Simulation summary

crystal, space group, system, functional, average volume per atom [Å3/atom], measured
Ac2BeSiO6, Fm-3m, -, r2SCAN meta-GGA, 11, -
orthorhombic Ag2BRbS3, "Pmmn, #59", -, r2SCAN meta-GGA, 23, -
Lu2Pt3Sn3, P63/mcm, -, r2SCAN meta-GGA, 22, -
trigonal InMgSc, "P3m1, #156", spin-unpolarized, r2SCAN meta-GGA, 22, -
HgB2O3F2, Cm, -, r²SCAN+rVV10, 10, -
ScNiAs, Pnma, -, DFT (PBE), 15, -
tetragonal chromous sulfide (CrS), "P42/mmc, #131", -, r2SCAN meta-GGA, 20, CrS (P63/mmc): volume 14.81 Å³/atom (diffraction)
orthorhombic CClHgNS, "Pnma, #62", -, r²SCAN+D4, 22, -
rhombohedral CsInSc2Se4, "R-3m, #166", -, r²SCAN+rVV10, 27, -
KMgO6(O2), I-4c2, -, r2SCAN meta-GGA, 14, -
orthorhombic silicon(IV) oxide (SiO2), "Imm2, #44", -, DFT (PBE), 23, SiO2 (P3121): volume 12.56 Å³/atom (diffraction)
monoclinic Cs3HgKSe3, "Cc, #9", -, r²SCAN+rVV10, 40, -
1H-CaAlSi, P-6m2, -, r2SCAN meta-GGA, 22, -
rhombohedral BiMn2O6Y, "R3, #146", -, r²SCAN+U, 12, -
orthorhombic Co6Ga2Nb3Si, "Immm, #71", -, r2SCAN meta-GGA, 13, -
rhombohedral Cu2I6Tc, "R-3, #148", -, r²SCAN+rVV10, 32, -
cubic LuNiP, "F-43m, #216", -, r2SCAN meta-GGA, 16, -
monoclinic Cl6MnPdTl2, "C2, #5", -, r²SCAN+U, 25, -
HfF3, Pm-3m, -, r²SCAN+rVV10, 18, -
Y4Ir7Ga6, Im-3m, -, DFT (PBE), 18, -
BaCuF4, R-3, -, r2SCAN meta-GGA, 16, BaCuF4 (Cmc21): volume 14.46 Å³/atom (diffraction)
tetragonal Ca5Sn3, "I4/mcm, #140", -, DFT (PBE), 32, -
monoclinic CuLi5O3, "P2/m, #10", -, r²SCANh, 10, -
WC-type ruthenium monoboride, -, -, DFT (PBE), 10, -